| Crystal | Symmetry | System | Theory | Result | experiment |
|---|---|---|---|---|---|
| 2H-WSe2 | P63/mmc | +1.2% biaxial strain in the (0001) plane | r2SCAN+rVV10 | volume 21.1 Å³/atom | unstrained WSe2 (P63/mmc): volume = 20.15 Å³/atom (diffraction) |
| HgZnTe2 | P-4m2, no. 115 | - | DFT (PBEsol) | elastic constant C44 25.25 GPa; Poisson's ratio (Hill average) 0.326; longitudinal speed of sound in a polycrystal 3.180 km/s; transverse speed of sound in a polycrystal 1.616 km/s; elastic Debye temperature 171.7 K | - |